First-principles data

crystal; space group; measured; theory; atomic volume [A^3/atom]
ideal beta-cristobalite GeO2; -; GeO2 (P42/mnm): volume = 9.26 Å³/atom (diffraction); PET-MAD-S 1.6+D3(BJ) (machine-learned potential); 20.6
AlBNSb; P3m1; -; SevenNet-0 (machine-learned potential); 14.0